[r2SCAN+rVV10] LaAgBi2 (space group No. 129): volume = 28.1 Å³/atom
[HSE06+D3] Na4NbS2F3 (space group R3m): volume = 14.0 Å³/atom
[r2SCAN] NaLaGe (space group No. 62): volume = 27.2 Å³/atom
[r2SCAN] Li5Ru6Rh4Si5 (space group No. 139): volume = 11.9 Å³/atom
[r2SCAN] Rb3CuO3 (space group Cmcm): volume = 21.4 Å³/atom
[r2SCAN] Ca3Mn4O8 (space group No. 166): volume = 12.3 Å³/atom
[r2SCAN] La3Sn2Si (space group No. 63): volume = 30.2 Å³/atom
[r2SCAN] Li2CrO4 (space group Cmcm): volume = 10.7 Å³/atom [measured: Li2CrO4 (R-3): volume 12.68 Å³/atom (diffraction)]